Relaxed structures from a DFT study of Rh on Ge's site in GeO2 (P3121)

They can include metastable forms and reference structures, such as a clean host or a free molecule. Learned potentials proposed many of the starting structures, and made any amorphous part.

A periodic cell (23 Ge, 48 O and 1 Rh atoms, charge -1, net moment 2 μB), relaxed in DD-RSH-CAM:
72
Lattice="-4.9875 -8.6387 0 -9.9751 0 0 0 0 -11.3487" pbc="T T T"
Ge -11.087 -2.043 -11.315
O -6.485 -0.252 -10.968
O -9.251 -4.827 -10.77
O -4.261 -4.817 -10.797
O -1.719 -0.528 -10.801
O -14.013 -7.599 -10.319
O -6.174 -2.937 -10.065
O -8.628 -7.375 -10.02
O -11.252 -3.145 -10.004
Ge -5.234 -4.26 -9.502
Rh -7.68 -0.051 -9.456
Ge -2.645 -0.006 -9.456
Ge -10.228 -4.398 -9.416
O -11.176 -5.714 -8.857
O -6.264 -5.505 -8.909
O -3.636 -1.284 -8.903
O -9.039 -1.039 -8.525
O -6.724 -8.116 -8.103
O -9.251 -3.842 -8.122
O -4.261 -3.827 -8.145
O -11.429 -8.423 -7.981
Ge -6.107 -6.603 -7.594
Ge -3.633 -2.345 -7.564
Ge -11.021 -6.839 -7.54
Ge -8.719 -2.33 -7.481
O -4.481 -6.81 -7.095
O -9.384 -6.834 -7.016
O -7.072 -2.602 -7.032
O -2.052 -2.619 -6.951
O -11.933 -6.182 -6.217
O -6.937 -6.022 -6.194
O -4.544 -1.72 -6.25
O -9.508 -1.979 -5.987
Ge -13.563 -6.308 -5.72
Ge -8.551 -6.242 -5.651
Ge -6.163 -1.954 -5.734
Ge -11.157 -2.059 -5.577
O -4.164 -4.793 -5.151
O -9.209 -4.777 -5.062
O -6.79 -0.491 -5.108
O -1.731 -0.509 -5.096
O -13.747 -7.394 -4.394
O -6.177 -3.036 -4.395
O -8.675 -7.357 -4.346
O -11.29 -3.13 -4.238
Ge -7.695 -8.636 -3.783
Ge -5.179 -4.311 -3.849
Ge -7.76 -0.007 -3.779
Ge -10.186 -4.342 -3.716
O -6.261 -5.534 -3.317
O -11.168 -5.624 -3.165
O -3.68 -1.29 -3.233
O -8.77 -1.241 -3.149
O -11.745 -8.178 -2.469
O -6.736 -8.133 -2.456
O -4.198 -3.871 -2.508
O -9.163 -3.853 -2.424
Ge -6.151 -6.597 -1.971
Ge -3.547 -2.401 -1.926
Ge -11.145 -6.71 -1.829
Ge -8.575 -2.348 -1.843
O -4.512 -6.726 -1.539
O -1.936 -2.612 -1.374
O -6.94 -2.499 -1.365
O -9.523 -6.935 -1.319
O -7.034 -6.019 -0.611
O -4.392 -1.81 -0.566
O -12.053 -6.066 -0.529
O -9.453 -1.856 -0.451
Ge -3.717 -6.345 -0.051
Ge -8.615 -6.306 -0.005
Ge -6.029 -1.828 -0.047

A periodic cell (23 Ge, 48 O and 1 Rh atoms, charge -2, net moment 1 μB), relaxed in DD-RSH-CAM with forces of up to 0.17 eV/Å left:
72
Lattice="-4.9875 -8.6387 0 -9.9751 0 0 0 0 -11.3487" pbc="T T T"
Ge -3.763 -6.32 -11.294
Ge -11.066 -2.046 -11.291
O -6.473 -0.106 -11.115
O -9.287 -4.84 -10.781
O -4.316 -4.72 -10.848
O -1.672 -0.514 -10.799
O -14.094 -7.444 -10.125
O -6.168 -2.787 -10.095
O -8.606 -7.371 -10.037
O -11.23 -3.137 -9.978
Rh -7.811 -0.32 -9.581
Ge -7.586 -8.613 -9.46
Ge -5.27 -4.151 -9.547
Ge -10.226 -4.415 -9.393
O -6.311 -5.386 -8.934
O -3.565 -1.268 -8.906
O -11.213 -5.691 -8.844
O -9.193 -1.008 -8.332
O -4.297 -3.766 -8.169
O -11.491 -8.477 -8.05
O -6.73 -8.03 -8.106
O -9.199 -3.88 -8.135
Ge -11.089 -6.923 -7.612
Ge -6.125 -6.502 -7.635
Ge -3.625 -2.318 -7.563
Ge -8.745 -2.348 -7.449
O -9.438 -6.87 -7.064
O -4.519 -6.697 -7.102
O -7.078 -2.623 -7.031
O -2.067 -2.652 -6.915
O -4.545 -1.683 -6.259
O -11.937 -6.233 -6.234
O -7.002 -5.972 -6.238
O -9.49 -2.187 -5.887
Ge -6.167 -1.945 -5.757
Ge -13.561 -6.3 -5.731
Ge -8.606 -6.285 -5.704
Ge -11.146 -2.139 -5.539
O -4.11 -4.778 -5.12
O -1.653 -0.558 -5.081
O -6.814 -0.503 -5.107
O -9.271 -4.871 -5.011
O -13.786 -7.41 -4.423
O -8.659 -7.431 -4.417
O -6.141 -3.027 -4.411
O -11.335 -3.192 -4.189
Ge -5.157 -4.302 -3.846
Ge -7.8 -0.015 -3.795
Ge -2.664 -0.02 -3.808
Ge -10.226 -4.405 -3.666
O -6.229 -5.538 -3.324
O -3.624 -1.323 -3.257
O -8.804 -1.254 -3.157
O -11.216 -5.655 -3.074
O -11.791 -8.197 -2.484
O -6.722 -8.121 -2.473
O -4.2 -3.868 -2.486
O -9.165 -3.869 -2.415
Ge -6.134 -6.591 -1.963
Ge -8.57 -2.358 -1.852
Ge -3.523 -2.405 -1.922
Ge -11.216 -6.769 -1.739
O -4.52 -6.732 -1.472
O -6.929 -2.478 -1.391
O -9.562 -6.96 -1.314
O -1.921 -2.62 -1.343
O -7.077 -5.999 -0.655
O -4.372 -1.751 -0.601
O -12.105 -6.047 -0.477
O -9.436 -1.855 -0.449
Ge -6.023 -1.692 -0.111
Ge -8.643 -6.31 -0.023

A periodic cell (23 Ge, 48 O and 1 Rh atoms, charge -3), relaxed in DD-RSH-CAM with forces of up to 0.22 eV/Å left:
72
Lattice="-4.9875 -8.6387 0 -9.9751 0 0 0 0 -11.3487" pbc="T T T"
Ge -13.596 -6.371 -11.275
Ge -6.181 -1.779 -11.169
O -4.287 -4.814 -10.872
O -1.795 -0.396 -10.883
O -9.185 -4.673 -10.809
O -6.561 -0.265 -10.523
O -13.727 -7.398 -9.973
O -8.659 -7.272 -10.033
O -11.177 -2.96 -10.022
O -6.157 -3.008 -9.954
Ge -7.705 -8.594 -9.508
Ge -5.173 -4.324 -9.501
Ge -10.147 -4.21 -9.419
O -8.683 -1.621 -9.139
O -11.226 -5.457 -9.015
O -3.678 -1.264 -8.972
Rh -12.564 -8.596 -8.872
O -6.195 -5.573 -8.91
O -6.706 -8.172 -8.184
O -4.134 -3.876 -8.207
O -9.219 -3.927 -8.036
Ge -11.266 -6.805 -7.895
Ge -6.13 -6.668 -7.591
Ge -8.38 -2.399 -7.62
Ge -3.615 -2.349 -7.626
O -7.113 -0.994 -7.302
O -9.616 -6.924 -7.194
O -4.552 -6.915 -6.985
O -2.023 -2.562 -7.041
O -7.118 -3.245 -6.695
O -11.984 -6.091 -6.39
O -4.571 -1.764 -6.356
O -7.097 -6.184 -6.272
O -9.445 -1.77 -6.306
Ge -6.257 -1.919 -5.92
Ge -8.755 -6.347 -5.844
Ge -11.021 -1.978 -5.752
Ge -13.531 -6.278 -5.725
O -9.254 -4.861 -5.146
O -4.167 -4.782 -5.143
O -1.705 -0.498 -5.15
O -6.484 -0.462 -4.944
O -8.762 -7.423 -4.48
O -13.595 -7.353 -4.377
O -11.142 -3.034 -4.383
O -6.084 -2.882 -4.366
Ge -7.7 -8.611 -3.861
Ge -5.179 -4.205 -3.868
Ge -12.589 -8.618 -3.785
Ge -10.154 -4.308 -3.812
O -6.156 -5.499 -3.268
O -8.644 -1.24 -3.261
O -11.178 -5.543 -3.207
O -3.679 -1.209 -3.189
O -6.731 -8.054 -2.551
O -9.156 -3.805 -2.494
O -4.217 -3.797 -2.487
O -11.755 -8.106 -2.361
Ge -6.08 -6.585 -1.943
Ge -8.594 -2.285 -1.903
Ge -3.693 -2.296 -1.859
Ge -11.137 -6.6 -1.848
O -4.509 -6.881 -1.349
O -9.513 -6.803 -1.332
O -2.092 -2.557 -1.296
O -7.056 -2.437 -1.183
O -9.595 -1.622 -0.694
O -12.038 -5.96 -0.559
O -7.014 -5.986 -0.621
O -4.593 -1.675 -0.541
Ge -8.604 -6.181 -0.011
Ge -1.146 -1.91 -0.01

A periodic cell (23 Ge, 48 O and 1 Rh atoms, charge -1), relaxed in DD-RSH-CAM with forces of up to 0.22 eV/Å left:
72
Lattice="-4.9875 -8.6387 0 -9.9751 0 0 0 0 -11.3487" pbc="T T T"
Ge -10.948 -2.019 -11.28
Ge -13.593 -6.398 -11.248
O -6.408 -0.234 -11.107
O -4.289 -4.874 -10.767
O -1.57 -0.499 -10.769
O -9.164 -4.823 -10.698
O -8.632 -7.449 -10.108
O -6.122 -2.85 -10.096
O -13.73 -7.524 -9.988
O -11.189 -3.15 -10.018
Rh -7.752 -0.475 -9.667
Ge -5.259 -4.234 -9.507
Ge -2.619 -0.026 -9.491
Ge -10.218 -4.427 -9.391
O -11.238 -5.734 -8.974
O -3.579 -1.335 -8.961
O -6.332 -5.442 -8.913
O -9.163 -1.191 -8.53
O -11.682 -8.465 -8.22
O -6.803 -8.075 -8.108
O -4.284 -3.822 -8.145
O -9.338 -3.95 -7.998
Ge -11.211 -6.916 -7.711
Ge -6.245 -6.546 -7.591
Ge -3.646 -2.339 -7.576
Ge -8.797 -2.401 -7.419
O -9.601 -6.966 -7.063
O -4.661 -6.806 -7.022
O -7.138 -2.658 -6.986
O -2.096 -2.615 -6.891
O -12.054 -6.247 -6.347
O -7.174 -5.972 -6.262
O -4.616 -1.661 -6.334
O -9.541 -1.99 -5.914
Ge -8.78 -6.274 -5.731
Ge -3.665 -6.311 -5.733
Ge -6.191 -1.975 -5.733
Ge -1.225 -2.01 -5.538
O -4.148 -4.763 -5.164
O -9.395 -4.803 -5.097
O -6.837 -0.505 -5.142
O -1.753 -0.436 -5.117
O -13.755 -7.367 -4.373
O -8.766 -7.345 -4.375
O -6.1 -3.007 -4.356
O -11.331 -3.041 -4.164
Ge -12.732 -8.612 -3.788
Ge -7.706 -8.551 -3.796
Ge -5.08 -4.267 -3.809
Ge -10.233 -4.282 -3.689
O -6.099 -5.509 -3.217
O -3.621 -1.25 -3.221
O -11.231 -5.526 -3.093
O -8.735 -1.185 -3.083
O -11.664 -8.134 -2.538
O -6.733 -8.064 -2.473
O -4.018 -3.852 -2.524
O -9.134 -3.806 -2.446
Ge -6.058 -6.599 -1.892
Ge -3.377 -2.376 -1.948
Ge -11.127 -6.68 -1.819
Ge -8.482 -2.338 -1.836
O -9.484 -6.845 -1.362
O -6.832 -2.539 -1.422
O -1.76 -2.533 -1.381
O -4.479 -6.911 -1.324
O -6.992 -5.99 -0.582
O -4.24 -1.851 -0.568
O -12.012 -6.067 -0.492
O -9.277 -1.834 -0.365
Ge -5.898 -1.803 -0.143
Ge -8.581 -6.29 -0.012

A periodic cell (23 Ge, 48 O and 1 Rh atoms, charge +1, net moment 2 μB), relaxed in DD-RSH-CAM with forces of up to 0.14 eV/Å left:
72
Lattice="-4.9875 -8.6387 0 -9.9751 0 0 0 0 -11.3487" pbc="T T T"
Ge -11.039 -1.972 -11.329
O -6.511 -0.369 -10.947
O -4.264 -4.853 -10.75
O -9.189 -4.791 -10.776
O -1.666 -0.468 -10.781
O -8.709 -7.403 -10.058
O -13.575 -7.418 -9.962
O -11.178 -3.06 -10.007
O -6.148 -2.93 -10.05
Rh -7.664 -0.299 -9.571
Ge -10.207 -4.362 -9.467
Ge -2.698 -0.008 -9.479
Ge -5.239 -4.291 -9.446
O -11.211 -5.663 -8.971
O -6.285 -5.527 -8.898
O -3.687 -1.298 -8.937
O -8.892 -1.167 -8.582
O -11.589 -8.348 -8.227
O -6.76 -8.138 -8.131
O -9.27 -3.897 -8.096
O -4.259 -3.837 -8.119
Ge -11.142 -6.733 -7.638
Ge -6.203 -6.624 -7.566
Ge -3.635 -2.337 -7.57
Ge -8.709 -2.458 -7.375
O -9.559 -6.942 -7.027
O -4.602 -6.874 -7.022
O -7.055 -2.608 -6.984
O -2.045 -2.572 -6.974
O -12.058 -6.178 -6.313
O -4.554 -1.709 -6.263
O -7.104 -6.016 -6.24
O -9.544 -1.863 -6.025
Ge -8.703 -6.274 -5.685
Ge -3.677 -6.31 -5.698
Ge -6.13 -1.983 -5.658
Ge -1.225 -1.976 -5.587
O -9.321 -4.763 -5.147
O -4.204 -4.777 -5.145
O -6.782 -0.488 -5.131
O -1.76 -0.42 -5.128
O -13.711 -7.359 -4.338
O -8.746 -7.325 -4.326
O -6.16 -3.042 -4.31
O -11.302 -3.044 -4.244
Ge -12.711 -8.633 -3.78
Ge -7.713 -8.581 -3.791
Ge -10.226 -4.293 -3.758
Ge -5.144 -4.319 -3.782
O -3.661 -1.284 -3.275
O -11.2 -5.595 -3.228
O -6.133 -5.592 -3.21
O -8.732 -1.243 -3.175
O -4.134 -3.87 -2.46
O -11.721 -8.176 -2.446
O -6.748 -8.152 -2.439
O -9.21 -3.836 -2.441
Ge -3.467 -2.373 -1.972
Ge -11.098 -6.674 -1.904
Ge -6.101 -6.67 -1.877
Ge -8.587 -2.345 -1.874
O -9.493 -6.89 -1.355
O -6.944 -2.554 -1.397
O -1.87 -2.566 -1.378
O -4.516 -6.976 -1.283
O -11.985 -6.065 -0.553
O -6.994 -6.042 -0.551
O -4.349 -1.774 -0.606
O -9.379 -1.769 -0.437
Ge -5.956 -1.99 -0.133
Ge -13.576 -6.313 0.001
Ge -8.601 -6.292 -0.015

A periodic cell (23 Ge, 48 O and 1 Rh atoms, charge +3), relaxed in DD-RSH-CAM with forces of up to 0.26 eV/Å left:
72
Lattice="-4.9875 -8.6387 0 -9.9751 0 0 0 0 -11.3487" pbc="T T T"
Ge -8.578 -6.292 -11.337
Ge -11.076 -1.958 -11.311
O -6.787 -0.391 -10.864
O -9.199 -4.786 -10.787
O -4.176 -4.744 -10.77
O -1.672 -0.45 -10.734
O -8.722 -7.379 -10.012
O -13.432 -7.212 -9.985
O -6.2 -2.986 -10.002
O -11.098 -2.997 -9.929
Ge -10.177 -4.351 -9.463
Ge -5.226 -4.317 -9.457
Rh -7.715 -0.051 -9.411
Ge -2.726 -0.01 -9.448
O -8.923 -1.09 -9.201
O -11.232 -5.644 -8.971
O -6.195 -5.64 -8.987
O -3.756 -1.279 -8.927
O -11.682 -8.205 -8.132
O -6.764 -8.172 -8.087
O -4.301 -3.862 -8.1
O -9.234 -4.118 -8.032
Ge -6.134 -6.659 -7.604
Ge -3.717 -2.339 -7.573
Ge -11.091 -6.518 -7.527
O -9.55 -6.922 -6.955
O -4.535 -6.882 -7.02
O -2.14 -2.581 -6.958
O -7.141 -2.858 -6.716
Ge -8.769 -3.311 -6.616
O -7.043 -5.956 -6.307
O -4.658 -1.678 -6.302
O -12.059 -6.036 -6.242
O -9.632 -1.934 -6.122
Ge -8.577 -6.312 -5.682
Ge -3.704 -6.237 -5.655
Ge -6.16 -1.997 -5.563
Ge -1.307 -1.924 -5.623
O -9.174 -4.604 -5.313
O -6.821 -0.466 -5.166
O -4.263 -4.719 -5.106
O -1.811 -0.376 -5.117
O -13.704 -7.293 -4.31
O -8.664 -7.212 -4.253
O -11.334 -3.035 -4.291
O -6.153 -2.964 -4.149
Ge -12.711 -8.591 -3.795
Ge -10.222 -4.213 -3.792
Ge -7.711 -8.566 -3.724
Ge -5.163 -4.289 -3.7
O -11.009 -5.664 -3.409
O -6.152 -5.59 -3.19
O -8.733 -1.219 -3.228
O -3.706 -1.237 -3.227
O -11.697 -8.146 -2.474
O -9.158 -3.813 -2.535
O -6.724 -8.165 -2.39
O -4.17 -3.848 -2.361
Ge -10.995 -6.664 -1.998
Ge -6.115 -6.662 -1.854
Ge -8.619 -2.3 -1.91
Ge -3.574 -2.305 -1.889
O -9.434 -6.897 -1.355
O -7.003 -2.533 -1.366
O -4.503 -6.951 -1.286
O -1.991 -2.566 -1.296
O -11.913 -5.94 -0.707
O -4.487 -1.663 -0.554
O -6.966 -6.032 -0.506
O -9.463 -1.759 -0.521
Ge -3.535 -6.111 -0.189
Ge -6.058 -2.038 -0.06

A periodic cell (23 Ge, 48 O and 1 Rh atoms, charge +3), relaxed in DD-RSH-CAM with forces of up to 0.12 eV/Å left:
72
Lattice="-4.9875 -8.6387 0 -9.9751 0 0 0 0 -11.3487" pbc="T T T"
Ge -8.591 -6.294 -11.329
Ge -11.058 -1.986 -11.301
O -6.765 -0.417 -10.976
O -9.219 -4.8 -10.765
O -4.174 -4.699 -10.738
O -1.647 -0.471 -10.729
O -8.716 -7.399 -10.022
O -13.458 -7.315 -10.046
O -6.196 -2.914 -9.997
O -11.133 -3.034 -9.929
Ge -2.708 -0.015 -9.452
Ge -10.217 -4.386 -9.445
Ge -5.251 -4.266 -9.436
Rh -7.559 -0.206 -9.434
O -9.032 -0.988 -9.08
O -11.263 -5.694 -8.969
O -6.208 -5.604 -8.987
O -3.746 -1.273 -8.925
O -11.638 -8.247 -8.076
O -6.751 -8.153 -8.098
O -4.317 -3.837 -8.081
O -9.259 -4.107 -8.03
Ge -6.138 -6.635 -7.605
Ge -3.716 -2.318 -7.562
Ge -11.137 -6.589 -7.519
O -9.567 -6.916 -6.955
O -4.535 -6.843 -7.034
O -2.135 -2.562 -6.959
O -7.143 -2.848 -6.729
Ge -8.77 -3.317 -6.618
O -7.06 -5.943 -6.314
O -4.659 -1.663 -6.289
O -12.056 -6.006 -6.23
O -9.624 -1.942 -6.109
Ge -8.594 -6.312 -5.69
Ge -3.698 -6.225 -5.659
Ge -6.164 -1.989 -5.565
Ge -1.302 -1.921 -5.617
O -9.176 -4.604 -5.308
O -6.837 -0.466 -5.159
O -4.278 -4.713 -5.111
O -1.789 -0.367 -5.117
O -13.716 -7.287 -4.314
O -8.662 -7.215 -4.256
O -11.337 -3.039 -4.295
O -6.15 -2.955 -4.15
Ge -12.73 -8.587 -3.791
Ge -10.219 -4.214 -3.8
Ge -7.701 -8.562 -3.732
Ge -5.167 -4.285 -3.703
O -11.015 -5.659 -3.409
O -6.162 -5.578 -3.184
O -3.674 -1.255 -3.242
O -8.744 -1.21 -3.201
O -11.714 -8.134 -2.47
O -9.163 -3.817 -2.534
O -6.722 -8.158 -2.388
O -4.145 -3.873 -2.368
Ge -11 -6.657 -2.002
Ge -6.135 -6.649 -1.851
Ge -8.606 -2.314 -1.902
Ge -3.53 -2.329 -1.911
O -6.982 -2.586 -1.396
O -9.449 -6.902 -1.347
O -4.521 -6.921 -1.256
O -1.949 -2.586 -1.31
O -11.914 -5.901 -0.712
O -4.444 -1.702 -0.576
O -6.982 -6.018 -0.504
O -9.434 -1.79 -0.491
Ge -3.544 -6.008 -0.236
Ge -6.033 -2.03 -0.113

A periodic cell (23 Ge, 48 O and 1 Rh atoms, charge -3, net moment 2 μB), relaxed in DD-RSH-CAM with forces of up to 0.12 eV/Å left:
72
Lattice="-4.9875 -8.6387 0 -9.9751 0 0 0 0 -11.3487" pbc="T T T"
Ge -6.12 -1.799 -11.262
Ge -13.61 -6.358 -11.242
O -4.263 -4.787 -10.856
O -1.769 -0.42 -10.887
O -9.221 -4.709 -10.808
O -6.513 -0.289 -10.679
O -8.651 -7.297 -10.036
O -11.175 -2.984 -10.031
O -6.187 -3.015 -10.018
O -13.777 -7.353 -9.909
Ge -7.687 -8.614 -9.518
Ge -5.192 -4.297 -9.509
Ge -10.147 -4.224 -9.405
O -8.794 -1.575 -9.104
O -11.249 -5.437 -8.954
O -3.678 -1.258 -8.955
Rh -12.601 -8.571 -8.859
O -6.205 -5.552 -8.91
O -6.702 -8.166 -8.192
O -4.181 -3.847 -8.193
O -9.167 -3.944 -8.056
Ge -11.307 -6.787 -7.841
Ge -6.146 -6.656 -7.598
Ge -8.397 -2.388 -7.627
Ge -3.622 -2.336 -7.608
O -7.026 -1.061 -7.46
O -9.657 -6.94 -7.163
O -4.577 -6.904 -6.97
O -2.023 -2.554 -7.038
O -7.177 -3.211 -6.605
O -7.125 -6.181 -6.281
O -12.017 -6.064 -6.345
O -4.568 -1.767 -6.317
O -9.44 -1.738 -6.307
Ge -6.255 -1.921 -5.886
Ge -8.774 -6.354 -5.831
Ge -11.014 -1.966 -5.754
Ge -13.575 -6.259 -5.705
O -4.234 -4.759 -5.166
O -1.692 -0.482 -5.159
O -9.278 -4.874 -5.131
O -6.617 -0.422 -5.051
O -8.767 -7.438 -4.473
O -11.139 -3.025 -4.387
O -13.643 -7.318 -4.341
O -6.049 -2.812 -4.306
Ge -7.682 -8.609 -3.862
Ge -12.637 -8.606 -3.8
Ge -10.172 -4.309 -3.797
Ge -5.177 -4.177 -3.845
O -8.665 -1.241 -3.262
O -11.202 -5.531 -3.172
O -6.165 -5.457 -3.235
O -3.632 -1.23 -3.194
O -6.712 -8.037 -2.558
O -9.154 -3.813 -2.495
O -4.128 -3.832 -2.515
O -11.734 -8.121 -2.415
Ge -6.082 -6.569 -1.93
Ge -8.557 -2.303 -1.915
Ge -3.593 -2.337 -1.878
Ge -11.147 -6.626 -1.84
O -4.518 -6.872 -1.315
O -9.517 -6.822 -1.341
O -1.98 -2.562 -1.337
O -6.989 -2.485 -1.276
O -9.513 -1.645 -0.661
O -7.025 -5.996 -0.607
O -12.04 -6.017 -0.528
O -4.492 -1.775 -0.545
Ge -8.619 -6.205 -0.01
Ge -11.057 -1.923 -0.006

A periodic cell (23 Ge, 48 O and 1 Rh atoms, net moment 3 μB), relaxed in DD-RSH-CAM with forces of up to 0.18 eV/Å left:
72
Lattice="-4.9875 -8.6387 0 -9.9751 0 0 0 0 -11.3487" pbc="T T T"
O -6.483 -0.302 -10.871
O -4.273 -4.875 -10.777
O -9.224 -4.805 -10.794
O -1.727 -0.505 -10.806
O -13.929 -7.712 -10.438
O -8.667 -7.372 -10.024
O -11.266 -3.124 -10.049
O -6.183 -2.971 -10.047
Ge -10.216 -4.348 -9.465
Ge -5.243 -4.296 -9.482
Rh -7.666 -0.003 -9.464
Ge -2.679 -0.004 -9.468
O -11.148 -5.668 -8.878
O -6.273 -5.542 -8.91
O -3.666 -1.291 -8.923
O -8.898 -0.879 -8.402
O -4.253 -3.847 -8.152
O -9.232 -3.743 -8.197
O -11.396 -8.369 -8.111
O -6.726 -8.143 -8.122
Ge -10.999 -6.774 -7.562
Ge -6.128 -6.633 -7.585
Ge -3.625 -2.358 -7.585
Ge -8.691 -2.303 -7.45
O -4.491 -6.827 -7.111
O -9.385 -6.866 -7.016
O -7.051 -2.579 -7.023
O -2.034 -2.619 -6.994
O -11.953 -6.2 -6.251
O -4.527 -1.738 -6.26
O -6.95 -6.04 -6.193
O -9.522 -1.939 -6
Ge -13.581 -6.324 -5.727
Ge -6.129 -1.972 -5.706
Ge -8.56 -6.258 -5.641
Ge -1.202 -2.054 -5.599
O -4.18 -4.812 -5.155
O -9.234 -4.782 -5.099
O -6.754 -0.49 -5.119
O -1.775 -0.515 -5.122
O -13.733 -7.413 -4.407
O -6.176 -3.055 -4.377
O -8.696 -7.355 -4.328
O -11.306 -3.131 -4.268
Ge -5.193 -4.348 -3.845
Ge -7.741 -0.021 -3.792
Ge -2.739 -0.019 -3.795
Ge -10.204 -4.343 -3.747
O -6.28 -5.574 -3.33
O -3.733 -1.301 -3.256
O -11.19 -5.631 -3.204
O -8.752 -1.268 -3.191
O -11.759 -8.191 -2.452
O -6.754 -8.177 -2.465
O -4.231 -3.895 -2.491
O -9.197 -3.864 -2.438
Ge -6.18 -6.637 -1.986
Ge -11.137 -6.706 -1.869
Ge -8.611 -2.355 -1.868
Ge -3.591 -2.404 -1.949
O -4.532 -6.76 -1.561
O -1.98 -2.604 -1.4
O -9.527 -6.927 -1.331
O -6.986 -2.507 -1.345
O -7.027 -6.055 -0.608
O -4.429 -1.8 -0.58
O -12.045 -6.1 -0.54
O -9.487 -1.826 -0.487
Ge -3.715 -6.343 -0.116
Ge -8.618 -6.303 -0.014
Ge -11.126 -2.018 -0.011
Ge -6.045 -1.897 -0.043

A periodic cell (24 Ge and 48 O atoms), relaxed in HSE06 with forces of up to 0.21 eV/Å left:
72
Lattice="-4.9875 -8.6387 0 -9.9751 0 0 0 0 -11.3487" pbc="T T T"
O -4.268 -4.716 -10.865
O -6.707 -0.388 -10.853
O -1.734 -0.399 -10.857
O -9.218 -4.721 -10.846
O -13.702 -7.296 -9.991
O -8.726 -7.318 -9.982
O -11.213 -2.992 -9.992
O -6.234 -2.98 -9.971
Ge -12.685 -8.605 -9.481
Ge -7.698 -8.622 -9.477
Ge -10.193 -4.296 -9.466
Ge -5.223 -4.296 -9.47
O -8.72 -1.269 -8.96
O -11.217 -5.59 -8.94
O -6.248 -5.587 -8.937
O -3.727 -1.288 -8.949
O -11.69 -8.202 -8.109
O -6.697 -8.207 -8.114
O -9.192 -3.876 -8.105
O -4.195 -3.898 -8.12
Ge -11.074 -6.67 -7.58
Ge -6.094 -6.668 -7.582
Ge -3.586 -2.363 -7.586
Ge -8.582 -2.338 -7.59
O -9.432 -6.893 -7.071
O -4.453 -6.908 -7.072
O -6.937 -2.561 -7.077
O -1.945 -2.594 -7.067
O -11.932 -6.042 -6.202
O -6.941 -6.04 -6.197
O -9.433 -1.703 -6.211
O -4.438 -1.732 -6.202
Ge -13.576 -6.271 -5.696
Ge -8.586 -6.262 -5.686
Ge -11.072 -1.944 -5.691
Ge -6.084 -1.946 -5.693
O -9.198 -4.724 -5.169
O -4.218 -4.736 -5.175
O -6.68 -0.403 -5.162
O -1.726 -0.411 -5.172
O -13.719 -7.346 -4.331
O -8.737 -7.337 -4.326
O -11.212 -3.005 -4.316
O -6.24 -3.025 -4.333
Ge -12.684 -8.637 -3.807
Ge -7.71 -8.637 -3.805
Ge -10.19 -4.31 -3.799
Ge -5.212 -4.319 -3.807
O -11.213 -5.618 -3.292
O -6.235 -5.618 -3.279
O -8.703 -1.318 -3.297
O -3.744 -1.3 -3.278
O -11.721 -8.209 -2.419
O -6.726 -8.218 -2.431
O -9.206 -3.901 -2.421
O -4.215 -3.904 -2.44
Ge -11.098 -6.672 -1.911
Ge -6.11 -6.684 -1.905
Ge -8.586 -2.363 -1.909
Ge -3.605 -2.368 -1.909
O -9.468 -6.921 -1.374
O -4.473 -6.929 -1.375
O -6.953 -2.602 -1.373
O -1.966 -2.597 -1.387
O -11.963 -5.995 -0.558
O -9.449 -1.695 -0.552
O -6.969 -6.028 -0.541
O -4.457 -1.72 -0.533
Ge -8.604 -6.261 -0.013
Ge -3.624 -6.246 -0.025
Ge -11.084 -1.934 -0.022
Ge -6.096 -1.934 -0.012

A periodic cell (24 Ge and 48 O atoms), relaxed in DD-RSH-CAM with forces of up to 0.19 eV/Å left:
72
Lattice="-4.9875 -8.6387 0 -9.9751 0 0 0 0 -11.3487" pbc="T T T"
Ge -13.578 -6.33 -11.307
Ge -8.596 -6.305 -11.324
Ge -11.087 -1.98 -11.319
Ge -6.1 -1.99 -11.324
O -9.2 -4.8 -10.769
O -4.22 -4.815 -10.784
O -6.718 -0.49 -10.775
O -1.721 -0.476 -10.764
O -13.659 -7.385 -9.958
O -8.701 -7.386 -9.992
O -11.174 -3.058 -9.983
O -6.17 -3.053 -9.977
Ge -10.181 -4.341 -9.435
Ge -5.176 -4.339 -9.436
Ge -7.677 -0.037 -9.424
Ge -2.702 -0.013 -9.432
O -11.181 -5.622 -8.888
O -6.18 -5.607 -8.874
O -8.679 -1.308 -8.868
O -3.698 -1.294 -8.881
O -11.696 -8.204 -8.085
O -6.729 -8.178 -8.089
O -9.213 -3.886 -8.089
O -4.191 -3.881 -8.104
Ge -11.1 -6.691 -7.544
Ge -6.114 -6.68 -7.533
Ge -8.603 -2.386 -7.528
Ge -3.611 -2.369 -7.545
O -9.492 -6.91 -6.991
O -4.516 -6.933 -6.971
O -6.999 -2.625 -6.973
O -2.007 -2.583 -6.984
O -11.992 -6.079 -6.21
O -7.007 -6.052 -6.205
O -9.489 -1.76 -6.198
O -4.507 -1.765 -6.209
Ge -8.613 -6.288 -5.654
Ge -13.593 -6.311 -5.646
Ge -11.096 -1.978 -5.644
Ge -6.109 -1.989 -5.646
O -9.227 -4.788 -5.106
O -4.237 -4.808 -5.105
O -6.719 -0.482 -5.108
O -1.711 -0.468 -5.09
O -13.66 -7.372 -4.296
O -8.685 -7.367 -4.318
O -11.19 -3.052 -4.305
O -6.188 -3.054 -4.3
Ge -7.681 -8.637 -3.76
Ge -10.187 -4.329 -3.757
Ge -5.186 -4.332 -3.755
Ge -7.674 -0.017 -3.757
O -11.179 -5.609 -3.203
O -6.182 -5.596 -3.171
O -8.671 -1.294 -3.2
O -3.692 -1.274 -3.207
O -11.676 -8.197 -2.426
O -6.716 -8.177 -2.418
O -9.206 -3.868 -2.424
O -4.189 -3.855 -2.441
Ge -11.087 -6.688 -1.868
Ge -8.594 -2.369 -1.863
Ge -3.602 -2.353 -1.873
Ge -6.094 -6.688 -1.848
O -4.498 -6.96 -1.285
O -9.475 -6.898 -1.326
O -6.991 -2.617 -1.305
O -1.999 -2.586 -1.312
O -11.974 -6.097 -0.521
O -6.982 -6.088 -0.504
O -9.48 -1.756 -0.523
O -4.498 -1.755 -0.533
